WC-type tantalum mononitride, (112̄0)-oriented surface, slab thickness = 7.3 Å by DFT (r2SCAN) → DOS within ~0.2 eV of E_F 0.485 states/eV per atom
strontium palladium oxide Sr₂PdO₃ [Immm, no. 71], Au_Pd, substitution level 1/5 by LAK (remark: doubtful: it includes the strain energy of another functional's geometry) → substitution energy E_sub 1.46 eV
titania-II by DFT (r2SCAN) → volume 10.3 A^3/atom [expt.: TiO2 (P42/mnm): volume 10.39 Å³/atom (300 K, diffraction)]
Ge₂SiC₃ [Cm, no. 8], (010)-oriented surface, slab thickness = 6.4 Å by DFT-LDA → ionisation energy 4.78 eV
silver selenide AgSe [C2/c, no. 15], (010)-oriented surface, slab thickness = 4.1 Å by DFT-LDA → average nearest-neighbor distance 2.554 Å, film thickness measured between the outermost atomic centers 2.005 Å, minimum atomic pair distance r_min 2.554 Å
InAlPAs [Cc, no. 9], (010)-oriented surface, slab thickness = 8.2 Å by HSE06@PBE → theoretical bandgap energy 1.96 eV
InAlO3 [R3c], neutral In vacancy, 40-atom cell, from the pure elements by DFT (PBEsol) (remark: doubtful: it includes the strain energy of another functional's geometry) → defect formation energy 8.25 eV
tantalum tungsten molybdenum phosphide TaWMoP₃ [P3m1, no. 156], Ti_Ta, substitution level 1/4 by DFT (r2SCAN) → substitution energy E_sub -0.67 eV
Ge₃SnSi₂N₈ [Pm, no. 6] by DFT (PBEsol) → mass density 4.873 g/cm3, average nearest-neighbor distance 1.802 Å, a 7.945 Å, lattice parameter b 3.077 Å, lattice parameter c 8.068 Å, cell angle beta (conventional cell) 119.3 degrees
Pd2In2Bi [P3m1], Pb substituting for In (site 4 of 4), 25% Pb by DFT (r2SCAN) → DOS within ~0.4 eV of E_F 0.423 states/eV per atom
Ga₂Al₂GeO₈ [C2/m, no. 12] by DFT-LDA → theoretical direct band gap 2.953 eV
GST124 [R3m, no. 160], 2D form, 2-layer-thick film by DFT (r2SCAN) (remark: doubtful) → electron affinity (EA) 4.14 eV
alpha-silicon nitride [P31c, no. 159], neutral Siᵢ, cell size N_atoms = 28 by DFT (PBE) → theoretical maximum bandgap in the neighbourhood of the Fermi energy 1.886 eV, theoretical highest occupied to lowest unoccupied eigenvalue gap 0.813 eV [expt.: undoped Si3N4 (P31c): optical gap 5.6 eV (powder, diffuse reflectance edge)]
iron nickel silicide FeNiSi₄ [R3̄m, no. 166] by DFT (PBE) → DOS within ~0.4 eV of E_F 0.420 states/eV per atom
Li2MnCoAs2 [P-4m2] by RPBE (remark: doubtful) → DOS within ~0.4 eV of E_F 0.525 states/eV per atom, spin polarisation of the electronic states near the Fermi level 8.19 %, largest atomic spin magnetic moment 2.576 μ_B
hafnium tin sulfide HfSn₂S₆ [R3̄, no. 148], 2D form, 1-layer slab by HSE06@PBE → theoretical direct band gap 2.145 eV